Calculations on tetragonal Al2BeTe4 in I-4 with GGA-PBEsol yield a formation energy of -0.37 eV per atom.

Calculations on Hf4Co2NiPt in Pm (1 + 1 superlattice) with MACE-MPA-0 (machine-learned potential) yield a formation energy of -0.62 eV per atom.

With r²SCAN, we obtain for tetragonal AuNiZrSi2 in I-4m2 a formation energy of -0.55 eV per atom.

Calculations on Sr2CoGe in R3m with GGA-PBEsol yield a formation energy of -0.27 eV per atom.

With r²SCAN, we obtain for orthorhombic Nb2B3 in Cmcm a formation energy of -0.82 eV per atom.

Calculations on orthorhombic NiTiGe in Pnma with HSE yield a formation energy of -0.73 eV per atom.

Calculations on monoclinic NbTaTi2 in P2_1/m (2/2 SL) with GGA-PBEsol yield a formation energy of 0.05 eV per atom.

With optPBE-vdW, we obtain for BaAuP in I-4m2 (remark: doubtful: it includes the strain energy of another functional's geometry) a formation energy of -0.90 eV per atom.

With BEEF-vdW, we obtain for HfZrTiN in Cm (2 + 2 superlattice) a formation energy of -0.86 eV per atom.

With GGA-PBEsol, we obtain for rhombohedral AgAuNiRhMg4 in R3m (1/1 SL) a formation energy of -0.33 eV per atom.

With GGA-PBEsol, we obtain for Ga2AlInO4 in R-3m (2 + 2 superlattice) a formation energy of -1.64 eV per atom.

Calculations on CaF2-type platinum dialuminide with HSE yield a formation energy of -1.01 eV per atom. Measurements on it find a formation enthalpy of -252 kJ/mol (quoted from the de Boer and Pretorius compilations).